1. Gd2OSe2 [Pnma, orthorhombic], (101) surface plane, outermost layer Se (out of GdSe2), subsurface GdSe (out of GdSe2) and GdSe, from the bulk band edges: HSE06 ionization energy 6.37 eV
2. AgInTe2 [I-42d], Sn on In's site: r2SCAN+rVV10 with HSE06 band edges ZPL (h⁺ capture at q = 0) 0.79 eV, Franck–Condon shift for hole capture at charge 0 0.19 eV, mean phonon energy ħω for hole capture at q = 0 14 meV, Huang–Rhys factor (lower bound) for hole capture in the 0 charge state 13.5, ΔE_b (classical, nonradiative hole capture, q = 0) 0.46 eV, PL peak position for radiative hole capture by the 0 charge state 0.60 eV
3. Tl3Cu3Ta2S8 [C2, monoclinic], point defect v_S, Wyckoff position 4c at (0.17, 1.0, 0.93): r2SCAN+rVV10 with HSE06 band edges (remark: further charges may be stable) double donor level (2+/+) above E_v 0.48 eV, double donor level (2+/+) below E_c 2.14 eV, donor level (+/0) above E_v 1.05 eV, donor level (+/0) below E_c 1.57 eV, acceptor level (0/-) above E_v 2.27 eV, acceptor level (0/-) below E_c 0.35 eV
4. T2-MgAl2C2 [P-3m1, trigonal], vanadium at the Mg position: HSE06 donor level (+/0) above E_v 0.40 eV, donor level (+/0) below E_c 2.10 eV
5. alpha-strontium germanate: r2SCAN cell volume per atom 16.0 Å3/atom [measured: volume = 15.91 Å³/atom (293 K, diffraction)]
6. 4H-silicon carbide, B_Si-B_C pair: r2SCAN acceptor level (0/-) above E_v 0.98 eV, double acceptor level (-/2-) above E_v 1.41 eV
7. HP2-silicon disulfide [P21/c, monoclinic], point defect F_S, Wyckoff position 4e at (0.41, 0.14, 0.58): HSE06 donor level (+/0) above E_v 1.91 eV, donor level (+/0) below E_c 1.95 eV, acceptor level (0/-) above E_v 2.76 eV, acceptor level (0/-) below E_c 1.10 eV
8. Ba2Sb2O7 [Imma, orthorhombic], (110) surface plane, outermost layer a half layer of O, subsurface O and 2 O, from the bulk band edges: HSE06 electron affinity (EA) 4.02 eV
9. hexagonal BaTiO3 [P63/mmc], La on Ba's site, site 2b at 0 0 0.25: HSE06 (remark: The perfect crystal gains by a distortion that a defect or a carrier set off in another calculation, so it is probably unstable at 0 K, and these numbers are for the undistorted form) donor level (+/0) above E_v 3.32 eV, donor level (+/0) below E_c 0.00 eV
10. MgSn2O3 [Pnma, orthorhombic], (100) surface plane, outermost layer O, subsurface MgSn and Sn: r2SCAN shift of the outer O atoms toward the vacuum, relative to the slab midplane -0.25 Å
11. FeSnF4 [P-1, triclinic], (100) surface plane, outermost layer a half layer of Fe, subsurface F, from the bulk band edges: r2SCAN+U electron affinity (EA) 2.66 eV
12. InPO4·2H2O [P21/c, monoclinic], (11-1) surface plane, outermost layer a half layer of H, subsurface H (out of O2H), 2 O (out of O2H), a half layer of H and 3 O, from the bulk band edges: HSE06 electron affinity (EA) 2.79 eV